AM05 predicts that tetragonal Al2AsP in P-4m2 has a mean atomic volume of 21.6 A^3/atom.

PBEsol predicts that tetragonal Ge2TaTi2V in P-4m2 has a mean atomic volume of 15.6 A^3/atom.

PBEsol gives LiBaF3 in Pm-3m a mean atomic volume of 12.4 A^3/atom.

rVV10 predicts that monoclinic N6Zn in P21/c (biaxially strained by +2% in the (001) plane) has a mean atomic volume of 14.2 A^3/atom.

LDA gives cubic HfIrMgRh in F-43m a mean atomic volume of 15.3 A^3/atom.

LDA predicts that Pb2Sn2S3Se in R-3m has a mean atomic volume of 24.4 A^3/atom.

r2SCAN predicts that orthorhombic FeIn2RuSc2 in Amm2 (uniaxially strained by +3.6% along [100]) has a mean atomic volume of 17.9 A^3/atom.

r2SCAN gives monoclinic Cs2SbTe4Y in P2/m a mean atomic volume of 40.0 A^3/atom.

PET-OMat-S (machine-learned potential) predicts that full-Heusler Co2FeSi (biaxially strained by +2.25% in the (001) plane) has a mean atomic volume of 11.2 A^3/atom.

PBEsol predicts that tetragonal CuMg2Sc3 in P4/mmm has a mean atomic volume of 20.7 A^3/atom.

r²SCAN-L predicts that Hf4Ir4Bi3Sb in P-43m has a mean atomic volume of 21.9 A^3/atom.

r2SCAN predicts that hexagonal C2SeSnV4 in P-6m2 has a mean atomic volume of 12.8 A^3/atom.

r²SCAN+SOC gives hexagonal Pd2Te in P63/mmc a mean atomic volume of 19.5 A^3/atom.

r2SCAN predicts that tetragonal BeS2Zn in P-4m2 (uniaxially strained by +1.5% along [001]) has a mean atomic volume of 17.0 A^3/atom.

r2SCAN gives ScAlPAs in R3m (-1% biaxial strain in the (11-20) plane) a mean atomic volume of 24.2 A^3/atom.

SevenNet-0 (machine-learned potential) gives monoclinic Ge2PbTe3 in Cm a mean atomic volume of 31.0 A^3/atom.

MACE-MPA-0 (machine-learned potential) predicts that tetragonal BrLaO2Pb in I4mm (biaxially strained by +2% in the (001) plane) has a mean atomic volume of 23.2 A^3/atom.

PBEsol gives Ga2Al2B3P7 in I-4m2 a mean atomic volume of 16.2 A^3/atom.

r2SCAN predicts that orthorhombic Hg2MgTe3 in Imm2 has a mean atomic volume of 34.9 A^3/atom.

r2SCAN gives tetragonal AgGaGeSe4 in I-4 a mean atomic volume of 25.5 A^3/atom.

PET-OMat-S (machine-learned potential) predicts that rhombohedral MgS3Se2Zn4 in R3m has a mean atomic volume of 22.1 A^3/atom.

SCAN predicts that tetragonal NbRhZr2 in P4/mmm has a mean atomic volume of 18.7 A^3/atom.

SevenNet-l3i5 (machine-learned potential) predicts that rhombohedral IO3Tl in R3m has a mean atomic volume of 19.5 A^3/atom.

LDA predicts that rhombohedral CNNaO in R3m has a mean atomic volume of 12.9 A^3/atom. In experiments on it, the volume is 13.93 Å³/atom (diffraction).

PBEsol predicts that orthorhombic Hg2S2Se2Ti in Fmm2 has a mean atomic volume of 26.2 A^3/atom.

PBEsol predicts that monoclinic Bi2Fr2Ga2O in C2/m has a mean atomic volume of 32.1 A^3/atom.

HSE06 predicts that orthorhombic CuIrMoW in F222 has a mean atomic volume of 14.2 A^3/atom.

PBEsol predicts that tetragonal BaMoSe4 in I41/a has a mean atomic volume of 30.7 A^3/atom.

r2SCAN predicts that monoclinic Cs4Cu4SeTe3 in Cm (uniaxially strained by -1.5% along [100]) has a mean atomic volume of 40.8 A^3/atom.

r2SCAN predicts that rhombohedral Cd2Hg3STe4 in R3m has a mean atomic volume of 33.3 A^3/atom.

PBEsol gives tetragonal Ru2Si3 in I4/mmm a mean atomic volume of 12.8 A^3/atom. Experiment gives Ru2Si3 (P-4c2) a volume of 13.47 Å³/atom (diffraction).

HSE12s gives orthorhombic AlIn3PSb3 in Amm2 a mean atomic volume of 31.0 A^3/atom.